Stillinger-Weber (force field) predicts that CdZnSSe (P3m1, #156) (-0.8% uniaxial strain along [0001]) has a cell volume per atom of 23.5 Å³/atom. LAK predicts that SrSbP (P4/nmm, #129) (+0.8% biaxial strain in the (001) plane) has a cell volume per atom of 30.5 Å³/atom. GFN1-xTB (tight binding) predicts that GaB$_3$N$_3$P (P3m1, #156) has a cell volume per atom of 11.8 Å³/atom. SevenNet-l3i5 (machine-learned potential) predicts that SnSi$_4$C$_5$ (R3m, #160) (+1% biaxial strain in the (0001) plane) has a cell volume per atom of 11.8 Å³/atom. PBE gives CdZnTe$_2$ (R3m, #160) a cell volume per atom of 32.9 Å³/atom. LDA predicts that α-tin (at 1.5 GPa) has a cell volume per atom of 32.8 Å³/atom. Measurements on Sn (Fd-3m) at ambient pressure find a volume of 34.19 Å³/atom (diffraction). SevenNet-l3i5 (machine-learned potential) gives SnGeSb$_2$Te$_5$ (P1, #1) a cell volume per atom of 33.8 Å³/atom. rev-vdW-DF2 gives Pb$_2$HfTiO$_6$ (I4mm, #107) (at 5 GPa) a cell volume per atom of 13.0 Å³/atom. rev-vdW-DF2 gives Ge$_4$S$_2$SeTe (Pm, #6) a cell volume per atom of 23.5 Å³/atom. PBE predicts that TaNbO$_5$ (Pmm2, #25) has a cell volume per atom of 12.8 Å³/atom. PBE gives WRe2O9 (P4/mmm) a cell volume per atom of 13.5 Å³/atom. optB88-vdW gives WMoTe4 (P-6m2) a cell volume per atom of 27.2 Å³/atom. PET-MAD-S 1.6 (machine-learned potential) gives HfZr4N5 (I4/m) (-1.5% uniaxial strain along [001]) a cell volume per atom of 11.9 Å³/atom. PET-MAD-S 1.6 (machine-learned potential) gives HfZr$_3$O$_8$ (Amm2, #38) (-4.5% uniaxial strain along [001]) a cell volume per atom of 10.8 Å³/atom. SevenNet-l3i5 (machine-learned potential) predicts that CoNiSi$_4$ (C2/m, #12) (+1.5% biaxial strain in the (001) plane) has a cell volume per atom of 13.1 Å³/atom. non-SCC DFTB (tight binding) gives alpha-quartz silica (P3$_1$21, #152) (+1.5% biaxial strain in the (0001) plane) a cell volume per atom of 12.7 Å³/atom. When unstrained SiO2 (P3221) is measured, the volume is 12.57 Å³/atom (diffraction). SevenNet-0 (machine-learned potential) predicts that Sb$_2$POI (P4/nmm, #129) has a cell volume per atom of 27.5 Å³/atom. PBE+D3 gives Li7Cu2N3 (R-3m) a cell volume per atom of 10.7 Å³/atom. PBE gives cubic barium stannate a cell volume per atom of 14.7 Å³/atom. As measured, it has a volume of 13.87 Å³/atom (diffraction). rSCAN predicts that AlVO4 (Cmmm) has a cell volume per atom of 9.2 Å³/atom. GFN1-xTB (tight binding) predicts that NiSi2 (I4/mcm) (+0.8% biaxial strain in the (001) plane) has a cell volume per atom of 14.6 Å³/atom. In the lab, unstrained NiSi2 (Fm-3m) shows a volume of 13.17 Å³/atom (diffraction). LDA gives Ba$_4$Se$_3$S$_5$ (P1, #1) a cell volume per atom of 28.6 Å³/atom. r2SCAN+rVV10 predicts that Mg$_2$SbBr (R3m, #160) has a cell volume per atom of 32.1 Å³/atom. PBE predicts that MoSiC2 (P63mc) has a cell volume per atom of 11.7 Å³/atom.